DFT results

Task: estimate the DFT-HSE06 result for Co substituting for Pt in PdPtGe (I-4m2) (12.5% Co).
Answer: density of states within about 0.4 eV of the Fermi level 0.312 states/eV per atom

Q: What does MACE-MPA-0 (machine-learned potential) give for Cr3N2 (R-3c, No. 167)?
A: The volume is 9 Å³ per atom.

Task: estimate the r²SCAN+rVV10 result for the Ag2CuAl2 (11-20) surface (R3m, No. 160) (8.6 Å film).
Answer: density of states within about 0.2 eV of the Fermi level 0.331 states/eV per atom

Task: estimate the DFT-r2SCAN result for Sr3BeN2O (P4/mmm, No. 123).
Answer: mean electron mass 0.32 electron masses

Task: estimate the optB88-vdW result for the CoCu2 (001) surface (P2/m, No. 10) (18.5 Å film).
Answer: calculated band gap 0.0 eV

Q: What does r²SCAN+SOC give for Si substituting for Bi (9-fold site) in Ba10Bi4O3 (I4/mmm) (1 in 8)?
A: The density of states within about 0.4 eV of the Fermi level is 0.432 states/eV per atom.

Task: estimate the DFT-PBEsol result for a (11-20)-oriented slab of Sr2LaTe3 (about 9 Å thick ({110} on the underlying cubic axes), with Pb for the outermost Sr).
Answer: mean distance to the nearest neighbour 3.101 Å, height between the outermost atoms 7.217 Å and distance from a replaced site to the nearest atom of the rest of the film 3.047 Å

Task: estimate the HSE06+D3(BJ) result for a 2D sheet of TaSn3S2Se6 (P2/m, No. 10) (1 layer).
Answer: calculated band gap 0.0 eV

Q: What does DFT-r2SCAN give for the (11-20) surface of HfZrB4 (P6/mmm) (9.4 Å film)?
A: The calculated band gap is 0.0 eV.

Task: estimate the DFT-PBEsol result for the (10-10) surface of Ti2GaC MAX phase (P63/mmc) (13.2 Å film).
Answer: density of states within about 0.2 eV of the Fermi level 0.539 states/eV per atom

Task: estimate the DFT (LDA) result for a neutral native Te interstitial in HgZn4S3Te2 (Cm, No. 8) (30-atom cell, from the pure elements) (remark: doubtful: it includes the strain energy of another functional's geometry).
Answer: defect formation energy 2.4 eV

Task: estimate the r²SCAN+SOC result for the (010) surface of La3Au4Sn2 (C2/m) (7.0 Å film).
Answer: work function 3.7 eV

Task: estimate the DFT-r2SCAN result for distrontium cuprate (Sr2CuO3) (Immm, No. 71).
Answer: volume 14 Å³ per atom
Experiment gives it a volume of 14.54 Å³/atom (diffraction).

Q: What does HISS give for Pt2Cu3 (P42/m, No. 84)?
A: The density of states within about 0.2 eV of the Fermi level is 0.303 states/eV per atom.

Q: What does DFT-r2SCAN give for a neutral Rh vacancy defect in V6RhCu (Pm-3, No. 200) (32-atom cell, from the pure elements)?
A: The defect formation energy is 4.6 eV.

Q: What does DFT (LDA) give for the (110) surface of AuAlS2 (P2/c) (15.7 Å film)?
A: The ionization potential is 6.2 eV.

Q: What does PET-MAD-S 1.6+D3(BJ) (machine-learned potential) give for the (11-20) surface of SrMg2F6 (P-31m) (10.5 Å film)?
A: The surface energy is 0.9 J/m².

Q: What does DFT-r2SCAN give for a Hf atom occupying a Bi lattice site in rhombohedral bismuth ferrite (1 in 6) (remark: doubtful)?
A: The net spin moment of the cell is 0.402 μB and the largest spin moment on one atom is 3.890 μB.

Task: estimate the DFT-PBEsol result for a Fe atom occupying an Al lattice site (site 1 of 2) in monocalcium aluminate (CaAl2O4) (P21/m, No. 11) (1 in 8) (remark: doubtful).
Answer: calculated widest gap near the Fermi level 1.322 eV

Task: estimate the DFT-r2SCAN result for the (010) surface of CsAuSe3 (C2/c) (13.1 Å film).
Answer: electron affinity 3.8 eV

Task: estimate the DFT-HSE06 result for the NaMn3O6 (010) surface (C2/m, No. 12) (16.9 Å film).
Answer: largest spin moment on one atom 3.384 μB

Task: estimate the optB88-vdW result for Li6Be3Si2Ge (Imm2, No. 44).
Answer: transverse speed of sound in a polycrystal 4.938 km/s and elastic Debye temperature 704.0 K

Task: estimate the DFT-HSE06 result for a Sn atom occupying a Ga lattice site in Zr5Co2Ga (I4/mcm, No. 140) (1 in 4).
Answer: substitution energy -0.1 eV

Q: What does DFT-r2SCAN give for Pt9In2Bi (P4/mmm, No. 123)?
A: The lattice constant a is 4.048 Å and the lattice constant c is 12.17 Å.